Computed values

## beta-LiAl (Fd-3m)
HSE06+D3 results
atomic volume: 14.8 A^3/atom

## tetragonal NdVO$_4$
r²SCAN+D4 results
atomic volume: 14.4 A^3/atom
experiment: volume = 14.39 Å³/atom (diffraction)

## CrB-type YSi
HSE06 results
atomic volume: 21.5 A^3/atom

## Y2Fe14B (P42/mnm)
revPBE+D3 results
atomic volume: 12.9 A^3/atom
experiment: volume = 13.54 Å³/atom (diffraction)

## chalcopyrite CuGaTe$_2$
optB86b-vdW results
atomic volume: 27.6 A^3/atom

## C14 HfMn2 (P63/mmc)
r²SCAN+rVV10 results
atomic volume: 15.6 A^3/atom
experiment: volume = 14.79 Å³/atom (diffraction)

## manganese tungsten oxide (P2/c, #13)
PBEsol results
atomic volume: 11.1 A^3/atom
experiment: volume = 11.58 Å³/atom (diffraction)

## orthorhombic CaZrO3 (Pnma)
HSE06+D3 results
atomic volume: 12.5 A^3/atom
experiment: volume = 12.87 Å³/atom (diffraction)

## Be$_2$C (Fm-3m)
PET-OMat (a learned potential that was trained on PBE), at its own relaxed structure and not DFT's results
atomic volume: 6.8 A^3/atom
experiment: volume = 6.77 Å³/atom (diffraction)

## defect chalcopyrite HgIn$_2$Se$_4$
r²SCANh results
atomic volume: 29.3 A^3/atom
experiment: volume = 28.00 Å³/atom (diffraction)

## CrBr$_3$ (R-3)
PBE+D3 results
remark: D3 may have made this false
atomic volume: 26.1 A^3/atom
experiment: volume = 25.74 Å³/atom (diffraction)

## C14 Laves phase NbFe2 (P63/mmc)
HSE06 results
atomic volume: 14.3 A^3/atom